Calculated properties

Within MACE-MPA-0 (machine-learned potential), α-tungstia (P4/nmm, no. 129) is found to have a bulk modulus of 174 GPa. Experimentally, WO3 (P21/c) has a bulk modulus of 27 GPa.
HfP (Fm-3m) was studied in PET-OMat-S (machine-learned potential), where its bulk modulus equals 139 GPa.
Within LDA, L12 Ag3Au (Pm-3m) (on the lattice of Ag3In) is found to have a bulk modulus of 108 GPa.
Within RPBE+D3, simple cubic arsenic is found to have a bulk modulus of 86 GPa. Measurements on As (R-3m) find a bulk modulus of 41.2 GPa (single crystal, single-crystal X-ray diffraction in helium at room temperature).